DFT results

SnGeGaSb3Te8 [#6] was studied in DFT (LDA) (remark: doubtful: it includes the strain energy of another functional's geometry), where its energy of formation equals -0.1 eV per atom.
Within PET-OMAD-S (machine-learned potential), D019 Ti3Ga [P63/mmc] is found to have an energy of formation of -0.4 eV per atom.
NaMgP [#186] was studied in PET-MAD-S 1.6 (machine-learned potential), where its energy of formation equals -0.6 eV per atom.
Within DFT-PBE, InGaPAs [#25] is found to have an energy of formation of -0.3 eV per atom.
Within DFT (LDA), TaWCN [#25] (remark: doubtful: it includes the strain energy of another functional's geometry) is found to have an energy of formation of -0.9 eV per atom.
Sn2HfSiO8 [#35] was studied in DFT (LDA) (remark: doubtful: it includes the strain energy of another functional's geometry), where its energy of formation equals -2.7 eV per atom.
Ni2AgCu3 [Pm] was studied in r2SCAN+rVV10 (remark: doubtful: it includes the strain energy of another functional's geometry), where its energy of formation equals 0.1 eV per atom.
In experiments on GaP (sphalerite, F-43m), the formation enthalpy is -24.9 kcal/mol (298 K, from cell with black phosphorus, emf). GaP [P63/mmc] was studied in WC (remark: doubtful: it includes the strain energy of another functional's geometry), where its energy of formation equals 0.0 eV per atom.
Within PET-OMat-S (machine-learned potential), InGaAlAs3 [#25] is found to have an energy of formation of -0.3 eV per atom.
CaLiNiP2 [#119] was studied in MACE-MPA-0 (machine-learned potential), where its energy of formation equals -0.8 eV per atom.
In2PAs [#160] was studied in DFT-PBE, where its energy of formation equals -0.2 eV per atom.
Within SevenNet-0 (machine-learned potential), CaIn2SbP [#186] is found to have an energy of formation of -0.5 eV per atom.
KCu7O4 [C2/m] was studied in DFT-PBE, where its energy of formation equals -0.5 eV per atom.
Within DFT-r2SCAN, ZrW2N3 [I4/mmm] is found to have an energy of formation of -0.5 eV per atom.
Within DFT-r2SCAN, HfZrGe2O8 [#21] is found to have an energy of formation of -2.7 eV per atom.
AuBiTe2 [P3m1] was studied in DFT-PBEsol, where its energy of formation equals 0.1 eV per atom.
Within DFT-PBEsol, In2Al2AsSb3 [#44] (remark: doubtful: it includes the strain energy of another functional's geometry) is found to have an energy of formation of 0.0 eV per atom.
Within DFT (LDA), ZrSnS4 [#10] is found to have an energy of formation of -1.1 eV per atom.
CrTiHfN3 [#156] was studied in PW91 (remark: doubtful: it includes the strain energy of another functional's geometry), where its energy of formation equals -1.3 eV per atom.
Within PW91, Ta2MoSi6 [#21] (remark: doubtful: it includes the strain energy of another functional's geometry) is found to have an energy of formation of -0.4 eV per atom.
In6PAs5 [Cm] was studied in DFT-r2SCAN, where its energy of formation equals -0.4 eV per atom.
In the lab, Mo2N (phase not stated) shows a formation enthalpy of -19.5 kcal/mol (298 K). Mo2N [#162] was studied in DFT (LDA) (remark: doubtful: it includes the strain energy of another functional's geometry), where its energy of formation equals -0.6 eV per atom.
Within DFT (LDA), BaSnCO [#156] (remark: doubtful: it includes the strain energy of another functional's geometry) is found to have an energy of formation of -0.7 eV per atom.
Within DFT-r2SCAN, Ni4SiGe3 [#6] (remark: doubtful: it includes the strain energy of another functional's geometry) is found to have an energy of formation of -0.3 eV per atom.
WMoTiSi3 [Amm2] was studied in TPSS (remark: doubtful: it includes the strain energy of another functional's geometry), where its energy of formation equals -0.4 eV per atom.
K2TiTeO6 [#38] was studied in DFT-PBEsol, where its energy of formation equals -1.9 eV per atom.
Within DFT-r2SCAN, InGa5As6 [#8] (remark: doubtful: it includes the strain energy of another functional's geometry) is found to have an energy of formation of -0.4 eV per atom.
In the lab, Cu2NiSn (alloy, Fm-3m) shows a formation enthalpy of -56.39 kJ/mol (298 K, tin solution drop calorimetry). Within DFT-r2SCAN, Cu2NiSn [Pm] (remark: doubtful: it includes the strain energy of another functional's geometry) is found to have an energy of formation of 0.0 eV per atom.
In the lab, Pb2Bi2Te5 (P-3m1) shows a formation enthalpy of -225 kJ/mol. Within DFT-PBEsol, Pb2Bi2Te5 [#8] is found to have an energy of formation of -0.2 eV per atom.
HfZrSi2O8 [#119] was studied in DFT (LDA) (remark: doubtful: it includes the strain energy of another functional's geometry), where its energy of formation equals -3.6 eV per atom.
Within DFT-PBE, TmFeSi3 [#65] is found to have an energy of formation of -0.5 eV per atom.
Within PET-OMat-S (machine-learned potential), MnAg3 [#25] is found to have an energy of formation of 0.2 eV per atom.